Task: estimate the rVV10 result for 1T-HfSe₂ (P-3m1).
Answer: cell volume per atom 25.8 Å³/atom

Q: What does SevenNet-0+D3(BJ) (machine-learned potential) give for BrI₃O₄Y₄ (Cm)?
A: The cell volume per atom is 24.7 Å³/atom.

Q: What does PET-OMAD-S (machine-learned potential) give for 4H-CSi (P6₃mc) ((11-20)-plane biaxial strain: -1%)?
A: The cell volume per atom is 10.2 Å³/atom.
In the lab, unstrained CSi (24-layer polytype, R3m) shows a volume of 10.37 Å³/atom (diffraction).

Q: What does PBEsol give for BaCuSn3 (I4mm) (+1% biaxial strain in the (100) plane)?
A: The cell volume per atom is 26.2 Å³/atom.

Task: estimate the r²SCAN+SOC result for LaNi₂P₂ (I4/mmm) ((001)-plane biaxial strain: -1%).
Answer: cell volume per atom 16.0 Å³/atom
In the lab, unstrained LaNi2P2 (I4/mmm) shows a volume of 15.47 Å³/atom (diffraction).

Task: estimate the PET-MAD-S 1.6 (machine-learned potential) result for V4CuRe3As4 (I4mm).
Answer: cell volume per atom 14.5 Å³/atom

Q: What does r²SCAN+D3(BJ) give for HfSe₂Te₂Zr (Cm) ((100)-plane biaxial strain: +1.5%)?
A: The cell volume per atom is 28.8 Å³/atom.

Q: What does HSE06 give for GaS2 (P1) (remark: doubtful)?
A: The cell volume per atom is 23.9 Å³/atom.

Q: What does r²SCAN+SOC give for AgGaTi₆ (P-6m2)?
A: The cell volume per atom is 16.6 Å³/atom.

Task: estimate the WC result for KAlSe2 (C2).
Answer: cell volume per atom 34.0 Å³/atom

Task: estimate the EAM (force field) result for B2 CoTi (Pm-3m).
Answer: cell volume per atom 14.2 Å³/atom

Q: What does r2SCAN give for MgZnSn2P3Sb (P1)?
A: The cell volume per atom is 25.8 Å³/atom.

Task: estimate the LDA result for CaF₂ (P4₂/mnm).
Answer: cell volume per atom 15.2 Å³/atom
Experiment gives CaF2 (Fm-3m) a volume of 13.58 Å³/atom (diffraction).

Q: What does PBEsol give for Al₂LaPt₃ (P6/mmm)?
A: The cell volume per atom is 17.9 Å³/atom.

Q: What does r2SCAN give for CMo₂NTa₂ (P-3m1)?
A: The cell volume per atom is 13.1 Å³/atom.

Q: What does PBEsol give for Be₅Pt (F-43m) ((001)-plane biaxial strain: -3.6%)?
A: The cell volume per atom is 8.2 Å³/atom.

Q: What does TM give for LiMgPPt (F-43m)?
A: The cell volume per atom is 13.9 Å³/atom.

Q: What does PET-OMAD-S (machine-learned potential) give for Al₂Ga₃N₄P (R3m) ((10-10)-plane biaxial strain: +0.5%)?
A: The cell volume per atom is 12.5 Å³/atom.

Task: estimate the HSE06 result for Ag₂BiGaO₄ (P-3m1).
Answer: cell volume per atom 14.9 Å³/atom

Task: estimate the PBEsol result for F₆K₂S (Fm-3m).
Answer: cell volume per atom 15.4 Å³/atom

Q: What does HSE06 give for HfIn₂MgO₆ (R3) (uniaxial strain ε = -4.5% along [11-20])?
A: The cell volume per atom is 11.9 Å³/atom.

Q: What does r2SCAN give for La4Co3IrGe4 (I-42m)?
A: The cell volume per atom is 21.2 Å³/atom.

Task: estimate the SevenNet-0 (machine-learned potential) result for MoPtRuW (Ama2).
Answer: cell volume per atom 15.5 Å³/atom

Q: What does r2SCAN give for GeSi (P2₁) (uniaxial strain ε = -1% along [100])?
A: The cell volume per atom is 19.4 Å³/atom.

Q: What does r²SCAN-L give for CHf₂N₂Ta (I4/mmm)?
A: The cell volume per atom is 11.5 Å³/atom.

Task: estimate the PET-OMAD-S (machine-learned potential) result for rutile GeO₂ ((110)-plane biaxial strain: +1%).
Answer: cell volume per atom 9.6 Å³/atom
In experiments on unstrained GeO2 (P42/mnm), the volume is 9.21 Å³/atom (diffraction).

Task: estimate the r2SCAN result for F₆MoSr (I4/m) (uniaxial strain ε = -2% along [110]).
Answer: cell volume per atom 20.2 Å³/atom

Task: estimate the MS2 result for cristobalite-type BO₄P.
Answer: cell volume per atom 10.6 Å³/atom
As measured, it has a volume of 10.38 Å³/atom (diffraction).

Task: estimate the HSE06 result for CMgN₂ (R-3m).
Answer: cell volume per atom 10.9 Å³/atom

Q: What does HSE12 give for HgNbRh₂ (I4/mmm)?
A: The cell volume per atom is 15.7 Å³/atom.

Q: What does LDA give for AlB4P3As2 (R3m) (at 1.5 GPa)?
A: The cell volume per atom is 13.6 Å³/atom.

Task: estimate the LDA result for Pb4GeSn3 (Cmm2).
Answer: cell volume per atom 33.6 Å³/atom